PET-OMat-S (machine-learned potential) run on Ti3Te4 [C2/m], (001)-oriented surface, 18.6 Å slab finished: E_surf = 0.88 J/m^2
MACE-MPA-0 (machine-learned potential) run on Zr2CN [R-3m], (11-20)-oriented surface, 4.9 Å slab finished: E_surf = 3.02 J/m^2
DFT-PBEsol run on SnSi2Ge3 [P3m1], Sb-on-Ge substitution (next to 4 Si), substituted fraction x = 1/12 finished: density of states N(E) averaged over approximately EF ± 0.4 eV = 0.168 states/eV per atom
HSE06@PBE run on 1T-tin(IV) selenide [P-3m1], 2D form, 1L finished: valence band maximum below the vacuum level = 6.41 eV
GLLB-SC run on Ga2TeSe [Cm] finished: hole effective mass mh* harmonically averaged over directions = 0.349 m₀
MACE-MPA-0 (machine-learned potential) run on ScZnSi [P-6m2], neutral Zn interstitial, 36-atom cell, from the pure elements (remark: doubtful: it relaxed to a cell whose proportions differ from the given one's by over 8%) finished: E_form = 0.87 eV
DFT-HSE06 run on MgCdTe2 [R3m], (11-20) surface, 6.9 Å film finished: valence band maximum below the vacuum level = 5.96 eV
revPBE+D3(BJ) run on Ge3SiO8 [Cmmm], neutral O interstitial, pure-element reservoirs, 24-atom supercell (remark: doubtful: it includes the strain energy of another functional's geometry) finished: E_form = 3.54 eV
DFT-r2SCAN run on TiAl2 [Cmcm], (001)-oriented surface, 9.4 Å slab finished: density of states N(E) averaged over approximately EF ± 0.2 eV = 0.685 states/eV per atom
MACE-MPA-0 (machine-learned potential) run on TiNbGa2 [Pmmm], (110)-oriented surface, 9.1 Å slab finished: E_surf = 1.51 J/m^2
r²SCAN+rVV10 run on AuI [P42/ncm], sheet, 2 layers finished: CBM depth below vacuum = 3.33 eV
DFT-HSE06 run on As4Se5S, 2D form finished: CBM depth below vacuum = 3.46 eV
DFT-PBE run on ditantalum boride [Pbcn], (001)-oriented surface, 8.4 Å slab (remark: doubtful: it includes the strain energy of another functional's geometry) finished: E_surf = 3.24 J/m^2
PBE+D3(BJ) run on TaWS4 [P-3m1], neutral vacancy on the S sublattice (site 1 of 4), pure-element reservoirs, 36-atom supercell finished: E_form = 3.21 eV
DFT (LDA) run on In4Ga2P3As3 [Cm] finished: theoretical band gap = 0.00 eV
DFT-PBEsol run on ZrNi4As2 [P4_2/mnm], (001)-oriented surface, 7.4 Å slab finished: density of states N(E) averaged over approximately EF ± 0.2 eV = 0.819 states/eV per atom
DFT-PBEsol run on MnP-type PtGe [Pnma], (010) surface, 5.5 Å film finished: theoretical band gap = 0.00 eV; vs measured: bulk PtGe (B31, Pnma): band gap 0 eV (a metal, no gap)
rev-vdW-DF2 run on r-BN [R3m], sheet, 4 layers finished: theoretical lowest direct bandgap = 4.252 eV; vs measured: BN (hexagonal (layered), P63/mmc): smallest direct gap 6.42 eV (film, 300 K, photocurrent excitation spectroscopy)
DFT-PBEsol run on Sn3SSe2 [P-3m1], (10-10)-oriented surface, 7.2 Å slab finished: CBM depth below vacuum = 4.35 eV
r²SCAN+rVV10 run on Pb2SnGeS4 [Pm], 2D form, number of layers: 2 (remark: doubtful) finished: work function φ = 2.53 eV
RPBE run on InGaO3 [R3c] (remark: doubtful: it includes the strain energy of another functional's geometry) finished: formation energy from the elements = -1.45 eV per atom
DFT-PBE run on zinc germanium dinitride [P3m1], Fe-on-Ge substitution, substituted fraction x = 1/9 finished: ΔE_sub = 0.71 eV
DFT (LDA) run on In2GaTe3 [Immm], (100)-oriented surface, 6.5 Å slab finished: density of states N(E) averaged over approximately EF ± 0.2 eV = 0.503 states/eV per atom
PW91 run on ZrHfN2 [P4/mmm], (110) surface, 9.0 Å film finished: theoretical band gap = 0.00 eV
DFT-PBEsol run on Nb2W2Mo [C2/m], (100)-oriented surface, 12.9 Å slab (remark: doubtful: it includes the strain energy of another functional's geometry) finished: E_surf = 3.14 J/m^2
PET-OMat-S (machine-learned potential) run on SnGe [R-3m], (0001)-oriented surface, 14.1 Å layer with hydrogen surface passivation finished: surface energy γ relative to the bulk crystal and gas-phase H2 = 0.360 J/m^2
DFT-PBE run on Li2Sr6SbAsO12 [R-3] finished: theoretical band gap = 3.21 eV
DFT-r2SCAN run on BaMg2Bi2 [P-3m1], Sb-on-Bi substitution, substituted fraction x = 1/12 finished: theoretical largest eigenvalue gap in the neighborhood of the Fermi level = 1.093 eV, theoretical energy gap between occupied and unoccupied states = 1.093 eV
rev-vdW-DF2 run on SnGe2SeTe2 [P3m1], P-on-Se substitution, substituted fraction x = 1/4 finished: unit-cell parameter a = 4.149 Å, lattice constant c = 10.88 Å, avg. dopant–NN distance (6 neighbors) = 2.755 Å, per-atom volume change ΔV/V0 = -2.009 %
rVV10 run on SnMoS2Se2 [P3m1], neutral Se-on-Sn antisite defect (next to 6 Se), supercell size: 36 atoms finished: density of states N(E) averaged over approximately EF ± 0.4 eV = 0.241 states/eV per atom
DFT-PBEsol run on BaHfN2 [R3m], (11-20) surface, 7.3 Å film finished: valence band maximum below the vacuum level = 3.00 eV
DFT-r2SCAN run on TaVZr2C2N2 [Pm] finished: magnetic moment per atom = 0.25 Bohr magnetons per atom